DFT results

Within DFT-PBE, Cu2ZnSnS4 (space group I-42m) is found to have a volume per atom of 20 Å³/atom. As measured, Cu2ZnSnS4 (I-4) has a volume of 20.02 Å³/atom (293 K, diffraction).
Sr₂RuSnO₆ (space group I4/m) (under an applied pressure of 10 GPa) was studied in SevenNet-0 (machine-learned potential), where its volume per atom equals 12 Å³/atom.